La2CoPtGe4 (space group Amm2), (110) surface, 4.6 Å film by PBEsol -> WF 3.7 eV
(0001) trigonal Ca2RuZn6 surface (space group P-3m1), d_slab = 17.4 Å by LDA -> WF 3.4 eV
IrNiSi (space group F-43m), (110) surface, 7.7 Å film by r²SCAN -> WF 5.1 eV
(11-20) rhombohedral Hf2TiVN4 surface (space group R-3m), d_slab = 4.6 Å by r²SCAN -> WF 3.3 eV
(10-10) trigonal La6Ag2Zn surface (space group P-3m1), d_slab = 14.1 Å by r2SCAN+rVV10 -> WF 2.9 eV
Sc2Ni2Zn, (010)-oriented slab, ~8 Å thick, indexed on the ordered crystal's axes, outermost Ni replaced by Ir by optPBE-vdW -> WF 4.2 eV
Nb2MnSi2 (space group P4/mbm), (100) surface, 6.3 Å film by PBEsol (remark: not the ground state) -> WF 4.2 eV
Te (space group P3121), (0001) surface, 7.9 Å film by HSE06 (remark: doubtful) -> WF 4.9 eV; vs experiment: Te (P3121): work function 4.95 eV